Calculated properties

formula; symmetry; case; measured; theory; result
C14H18Br2I2N2; P-1, No. 2; -; volume 12.17 Å³/atom (120 K, diffraction); DFT (r2SCAN); cell volume per atom 13.0 Å3/atom
MoTaNb2W4; C2/m, No. 12; -; -; DFT (r2SCAN); mean distance d_avg of the 8 nearest atoms from the Mo site 2.768 angstrom
β-manganese dioxide; P42/mnm, No. 136; -; band gap 0.26 eV (β); r2SCAN+SOC; theoretical band gap 0.28 eV
La2FeTe; R-3m; on the lattice of La2GaTe; -; DFT (r2SCAN); "near-Fermi-level density of states (DOS, window half-width ≈ 0.2 eV) 0.790 states/eV per atom; ⟨v_F⟩ 2.765 10⁵ m/s; spin polarization around the Fermi energy -12.67 %; Hill-averaged shear modulus G_H 12.06 GPa; E_VRH 32.60 GPa; stiffness matrix element C11 53.41 GPa"